Computed values

Formula	Space group	Case	experiment	Functional	Remark	Result
orthorhombic Ba2ZrTiSe6	Pmm2	-	-	PBE	-	formation energy per atom -1.50 eV per atom
orthorhombic WSnS4	Pmn21	-	-	LDA	-	computed Eg 0.00 eV
InGaAlN3	Cm	-	-	PET-OMat-S (machine-learned potential)	-	formation energy per atom -0.58 eV per atom
cubic BaSrCrBiO6	F-43m	-	-	LAK	-	magnetic moment 0.11 μ_B/atom
Pb4Hg4S7Se	Cm	-	-	PBEsol	-	average Hg-site bond length (4 nearest neighbors) 2.569 Å
HfTa2W2Cr	C2/m	-	-	PBE	-	formation energy per atom 0.10 eV per atom
orthorhombic RhPtO4	Cmmm	[010] axis strained uniaxially by +1.5%	-	LDA	doubtful: the average over energy may be far from the value at the Fermi level itself, and can even change the other way	N(E) within ~0.2 eV of EF 0.666 states/eV per atom
PtS	P42/mmc	-	-	PBEsol	-	elastic modulus C33 326.6 GPa; elastic modulus C44 28.29 GPa; ν_VRH 0.395; isotropic aggregate VP 4.342 km s⁻¹; S-wave velocity of the polycrystalline material 1.810 km s⁻¹; Debye temperature from elastic wave velocities 231.2 K
orthorhombic Ag2CuSn	Pmm2	[001] axis strained uniaxially by +0.5%	-	LDA	-	N(E) within ~0.2 eV of EF 0.261 states/eV per atom
trigonal Al4PAs2Sb	P3m1	-	-	PET-MAD-S 1.6 (machine-learned potential)	-	K0 66 GPa
trigonal WSSe	P-3m1	+1% (0001) biaxial strain	-	PBE+D3(BJ)	-	mean atomic volume 18.9 Å^3/atom
tetragonal Pt8Ga2Te	P4/mmm	-	-	SevenNet-0 (machine-learned potential)	-	lowest optical phonon frequency at Γ (imaginary shown as negative) 23.13 1/cm
Na3As	Fm-3m	-1% uniaxial strain along [110]	unstrained Na3As (P63/mmc): volume 25.17 Å³/atom (diffraction)	PBEsol	-	mean atomic volume 22.0 Å^3/atom
monoclinic ordered Ga0.25Al0.75As	Cm	-	-	LDA	-	electron band mass 0.13 m_0
Ga2PSb	P3m1	-	-	MACE-MPA-0 (machine-learned potential)	without LO-TO splitting	ω_max(Γ) 329 1/cm
orthorhombic LiMoPO5	Pnma	-0.5% (100) biaxial strain	-	SevenNet-0 (machine-learned potential)	-	mean atomic volume 11.6 Å^3/atom
trigonal ordered Ga0.5Al0.5N	P3m1	-	Ga0.5Al0.5N (alloy, P63mc): electronic permittivity 4.4 (film, in the basal plane, infrared ellipsometry)	PBEsol	-	lowest optical phonon frequency at Γ (imaginary shown as negative) 181.0 1/cm; average ε∞ 5.153; mean long-wavelength refractive index 2.270; birefringence (ne − no) 0.040
orthorhombic Mn2FeNi9	Cmmm	+1% (001) biaxial strain	-	MEAM (force field)	-	mean atomic volume 11.4 Å^3/atom
trigonal ordered Ga0.5Al0.5As	P3m1	P3m1 chemical order, 17% hetero-pairs	-	PBE	-	relative energy vs. the P3m1 ordering with 33% heteroatomic pairs -0.825 meV/atom
cubic titanium dioxide	Fm-3m	7.5 GPa	TiO2 (P42/mnm) at ambient pressure: volume 10.39 Å³/atom (300 K, diffraction)	CHGNet 0.3.0 (machine-learned potential)	-	mean atomic volume 9.2 Å^3/atom
MgGeN2	R3m	-0.75% biaxial strain in the (0001) plane	-	PBEsol	-	lowest optical phonon frequency at Γ (imaginary shown as negative) 147.5 1/cm
tetragonal YSiGeTaO8	I-4m2	-	-	SevenNet-0 (machine-learned potential)	-	elastic modulus C44 49.72 GPa; ν_VRH 0.334; isotropic aggregate VP 6.840 km s⁻¹; S-wave velocity of the polycrystalline material 3.419 km s⁻¹; Debye temperature from elastic wave velocities 501.0 K
monoclinic NbV3S8	C2/m	-	-	HSEsol	-	computed Eg 0.00 eV
orthorhombic Al2GaP3	Imm2	-	-	vdW-DF2	-	computed minimum direct energy gap 2.128 eV
KLaTi2O6	P4/mmm	+2% biaxial strain in the (001) plane, other dimensions held	-	LDA	doubtful	electron band mass 0.60 m_0
tetragonal BaMnPb2	I4/mmm	-	-	RPBE	-	N(E) within ~0.2 eV of EF 0.725 states/eV per atom; maximum local spin moment 3.992 Bohr magnetons
orthorhombic GeSc2SeTe3	Imm2	-	-	PBE	doubtful: the gap is so narrow that the bands may be inverted	mh* (harmonic average over directions) 0.431 m_0
tetragonal Ba2YCu3O8	P4/mmm	2 GPa	-	r²SCAN	-	ΔV/V0 -1.206 %
monoclinic LaAgSeTe	P21/c	-	-	SevenNet-0+D3(BJ) (machine-learned potential)	-	formation energy per atom -1.27 eV per atom
orthorhombic Ti2N2O	Cmc21	[100] axis strained uniaxially by -1%	-	PBEsol	-	elastic strain energy 0.492 meV/atom; uniaxial stress (tension positive) -1.057 GPa
cubic LiCa2In	Fm-3m	-	-	PBE	-	N(E) within ~0.2 eV of EF 0.560 states/eV per atom; average Fermi velocity 3.534 10⁵ m/s
zinc-blende GaAs	F-43m	+1% biaxial strain in the (001) plane	unstrained GaAs (F-43m): volume 22.59 Å³/atom (diffraction)	r²SCAN	-	mean atomic volume 23.0 Å^3/atom